{"formula": "tetragonal NiCoFe", "sg": "No. 107", "xc": "PBE", "average volume per atom [Å3/atom]": 11.2}
{"formula": "rhombohedral CdZnGeSiO6", "sg": "No. 146", "case": "aluminum incorporated on the silicon sublattice (Al_Si), on 1 of 4 sublattice sites", "xc": "PBEsol", "calculated largest energy gap near the Fermi level [eV]": 2.459, "calculated HOMO-LUMO energy gap ΔEHL [eV]": 0.000}
{"formula": "fcc iridium (110) surface", "case": "12.2 Å slab", "lab value": "work function 5.42 eV (single crystal, (110) face, recommended value from a review of measurements)", "xc": "r2SCAN+rVV10", "vacuum work function [eV]": 5.06}
{"formula": "cubic ordered CdTe0.25Se0.75", "sg": "No. 215", "xc": "PBE+D3(BJ)", "Debye temperature from elastic constants [K]": 163.7}
{"formula": "rutile TiO2", "sg": "P42/mnm", "case": "(100) surface, 6.9 Å film", "lab value": "TiO2 (P42/mnm): ionisation energy 7.36 eV (single crystal, (001) face, photoelectron spectroscopy)", "xc": "PBE", "ionization potential [eV]": 7.81}
{"formula": "orthorhombic SnPbSTe (100) surface", "sg": "No. 59", "case": "8.7 Å slab", "xc": "HSE06", "conduction band minimum below the vacuum level [eV]": 3.50}
{"formula": "Ge3Si7", "sg": "Imm2", "xc": "PET-OMat-S (machine-learned potential)", "compression modulus [GPa]": 77}
{"formula": "monoclinic W6C5 (110) surface", "sg": "No. 12", "case": "4.4 Å slab", "xc": "LDA", "remark": "doubtful: it includes the strain energy of another functional's geometry", "specific surface energy [J/m²]": 3.03}
{"formula": "3R-tungsten disulfide", "sg": "No. 160", "case": "nanosheet, 2L", "xc": "PBE+D3(BJ)", "cleavage energy Ecl [J/m²]": 0.57}
{"formula": "Mg2CdZnTeSO2", "sg": "Pm", "xc": "PBEsol", "remark": "doubtful: the cell and its end members may not have kept one structure", "excess enthalpy over a mechanical mixture of Pm Mg2CdZnS2O2 and Pm Mg2CdZnTe2O2 [meV per atom]": 54.05}
{"formula": "Hf3Zr2S10", "sg": "C2/m", "case": "sheet, 1 layer", "xc": "PBE+D3(BJ)", "ΔHf [eV per atom]": -1.59}
{"formula": "LaRhSi3", "sg": "I4mm", "case": "Sb substituting for Si (5-fold site), 1 in 15", "xc": "LDA", "remark": "doubtful: the average over energy may be far from the value at the Fermi level itself, and can even change the other way", "DOS within ~0.4 eV of EF [states/eV per atom]": 0.345}
{"formula": "orthorhombic hafnium silicate (HfSiO4)", "sg": "No. 65", "lab value": "HfSiO4 (amorphous): band gap 6.0 eV", "xc": "HSE06@PBE", "calculated energy band gap [eV]": 3.78}
{"formula": "trigonal Hg2Cd2SeTe3 (11-20) surface", "sg": "No. 156", "case": "9.1 Å slab", "xc": "AM05", "calculated energy band gap [eV]": 1.34}
{"formula": "orthorhombic TiNa4P2O9", "sg": "No. 67", "case": "cadmium incorporated on the sodium sublattice (Cd_Na) (site 1 of 3), on 1 of 8 sublattice sites", "xc": "r2SCAN", "calculated largest energy gap near the Fermi level [eV]": 3.478, "calculated HOMO-LUMO energy gap ΔEHL [eV]": 0.000}
{"formula": "tetragonal Ca2Rb4CsAs3", "sg": "No. 139", "case": "neutral missing arsenic atom (v_As) (4-fold site), 30-atom cell, chemical potentials of the pure elements", "xc": "PBE", "defect formation energy [eV]": 3.62}
{"formula": "tetragonal calcium hydride bromide (CaHBr)", "sg": "No. 129", "case": "nanosheet, 3L", "xc": "PBE+D3(BJ)", "ionization potential [eV]": 6.78}
{"formula": "trigonal AlBN2 (11-20) surface", "sg": "No. 156", "case": "10.0 Å slab", "xc": "PBEsol", "ionization potential [eV]": 5.08}
{"formula": "hexagonal BaNaP (10-10) surface", "sg": "No. 189", "case": "20.4 Å slab", "xc": "r2SCAN+D3(BJ)-ATM", "specific surface energy [J/m²]": 0.75}
{"formula": "hexagonal FeRbCl3", "sg": "No. 194", "xc": "HSE06", "calculated energy band gap [eV]": 3.04}
{"formula": "trigonal WTaC (11-20) surface", "sg": "No. 156", "case": "6.1 Å slab", "xc": "PET-OMAD-S (machine-learned potential)", "specific surface energy [J/m²]": 3.61}
{"formula": "monoclinic PdTiSi2 (010) surface", "sg": "No. 11", "case": "3.5 Å slab", "xc": "PBE", "calculated energy band gap [eV]": 0.00}
{"formula": "triclinic In4Sr3BaO10", "sg": "No. 1", "xc": "SevenNet-0 (machine-learned potential)", "shear sound speed (polycrystalline) [km/s]": 2.685, "Debye temperature from elastic constants [K]": 351.0}
{"formula": "orthorhombic ordered Ga0.8Al0.2Bi (100) surface", "sg": "No. 44", "case": "4.5 Å slab", "xc": "PBEsol", "ionization potential [eV]": 4.45}
{"formula": "rhombohedral Au3Be4Mg", "sg": "No. 146", "case": "neutral missing magnesium atom (v_Mg), 32-atom simulation cell", "xc": "PBE", "mean radial displacement of the defect's first coordination shell (positive outward) [angstrom]": -0.119, "maximum change in position of a host atom [angstrom]": 0.361}
{"formula": "cubic WTa", "sg": "No. 221", "xc": "PBEsol", "remark": "doubtful: it includes the strain energy of another functional's geometry", "ΔE_mix vs. Im-3m Ta and Im-3m W [meV per atom]": -98.65}
{"formula": "trigonal Ge3C", "sg": "No. 156", "xc": "optB88-vdW", "calculated energy band gap [eV]": 0.00}
{"formula": "monoclinic SnSSe", "sg": "No. 12", "case": "nanosheet, 2L", "xc": "LDA (VWN)", "calculated smallest valence-to-conduction band gap at the same k-point [eV]": 0.887}
{"formula": "orthorhombic zinc silicate (Zn2SiO4)", "sg": "No. 55", "case": "(010)-oriented surface, 9.4 Å slab", "xc": "PBEsol", "specific surface energy [J/m²]": 0.99}
{"formula": "trigonal Zn4Cd3MgO8", "sg": "No. 156", "case": "neutral missing oxygen atom (v_O) (site 7 of 8), 48-atom simulation cell", "xc": "PBE0@PBE", "calculated largest energy gap near the Fermi level [eV]": 1.359, "calculated HOMO-LUMO energy gap ΔEHL [eV]": 1.359}
{"formula": "GaBNSb", "sg": "P3m1", "xc": "PBE+D2", "remark": "doubtful: it includes the strain energy of another functional's geometry", "ΔHf [eV per atom]": 0.07}
{"formula": "orthorhombic ZrGe2SiO8 (010) surface", "sg": "No. 65", "case": "9.6 Å slab", "xc": "HSE06@PBE", "calculated smallest valence-to-conduction band gap at the same k-point [eV]": 3.837}